compound  space group  system  method  result  observed
fcc indium (111) surface  -  -  r2SCAN+rVV10  E$_{vac}$ − E$_F$ 3.96 eV  In (I4/mmm): work function 4 eV
Al$_5$ZnIr$_6$  Cmmm  -  DFT-r2SCAN  average volume per atom 13.4 Å3/atom  -
CoN (cobalt mononitride)  P4$_2$/mnm  (210)-oriented surface  DFT-r2SCAN  E$_{vac}$ − E$_F$ 5.74 eV  -
Cs4Bi2S  C2/m  -  r2SCAN+rVV10  shear modulus G 9 GPa; tensile modulus 22 GPa  -
PtNi$_6$O$_8$  Fm-3m  -  DFT-r2SCAN  mass density 7.61 g cm⁻³; cohesive energy (E$_{coh}$) 4.79 eV/atom  -
MnTi2O4  Fd-3m  -  DFT-r2SCAN  average volume per atom 11.2 Å3/atom  -
Be2B2O5  Pbcn  -  DFT-r2SCAN  heat of formation -2.68 eV/atom  -
Al$_6$Cd$_2$Te$_{11}$  P2$_1$  -  derived from HSE06, and from the study of doping limits (r2SCAN+rVV10, against HSE06's band edges)  Fermi energy range ΔE$_F$ between the two doping limits 0.16 eV  -
SiBCP  P3m1  -  r2SCAN+rVV10  bulk elastic modulus 193 GPa  -
SnTiMg$_2$As$_4$  I-42m  -  HSE06+D3  magnetization M 0.00 μ_B/atom  -
HgBeF4  Cmcm  -  DFT-r2SCAN  mass density 6.02 g cm⁻³; E$_{compound}$ − E$_{competing}$ phases 36 meV per atom; cohesive energy (E$_{coh}$) 3.82 eV/atom  -
Ni$_{22}$Ge$_7$S$_4$ (001) surface  Cm  -  r2SCAN+rVV10  surface energy per unit area 0.13 J/m2  -
K2Li13CuSi4O16  C2/m  -  DFT-r2SCAN  shear modulus G 40 GPa; tensile modulus 103 GPa  -
Sn$_7$Fe$_5$  I4mm  -  DFT-r2SCAN  average volume per atom 19.5 Å3/atom  -
V$_2$Al$_3$Lu$_3$O$_{12}$  Ia-3d  -  DFT-r2SCAN  heat of formation -3.37 eV/atom  -
Co4Ge  P213  -  DFT-r2SCAN  mass density 8.87 g cm⁻³; E$_{compound}$ − E$_{competing}$ phases 109 meV per atom; cohesive energy (E$_{coh}$) 4.49 eV/atom; total DOS at the Fermi energy 0.80 per eV per atom  -
FeSrSi$_4$O$_{10}$  P4/ncc  -  r2SCAN+U  shear modulus G 35 GPa; tensile modulus 94 GPa  -
ZrMg$_3$Ca$_6$Li$_2$S$_{12}$ (132) surface  Cm  -  r2SCAN+rVV10  surface energy per unit area 0.61 J/m2  -
SbSeBr  P321  (0001) surface  r2SCAN+D4  IP 6.18 eV  -
Ni$_2$SrP$_4$ (312) surface  I4/mmm  non-spin-polarized  DFT-r2SCAN  E$_{vac}$ − E$_F$ 3.71 eV  -
Sn$_2$Ir$_2$LiGe$_2$  R-3m  -  DFT-r2SCAN  bulk elastic modulus 136 GPa  -
Sr3SiO  P63/m  -  DFT-HSE06  computed smallest direct band-gap energy E$_g$,dir 1.55 eV; computed band gap including spin-orbit coupling 1.54 eV; mass density 3.92 g cm⁻³; E$_{compound}$ − E$_{competing}$ phases 49 meV per atom  Sr3SiO (Pnma): band gap 0.84 eV (powder, diffuse reflectance)
RbB$_4$CN$_3$  C2/c  -  DFT-HSE06  computed smallest direct band-gap energy E$_g$,dir 2.20 eV; computed band gap including spin-orbit coupling 2.20 eV  -
Sc$_2$AuAg$_5$Sb$_4$S$_{12}$  P-1  -  r2SCAN+rVV10  mass density 4.72 g cm⁻³; cohesive energy (E$_{coh}$) 3.76 eV/atom  -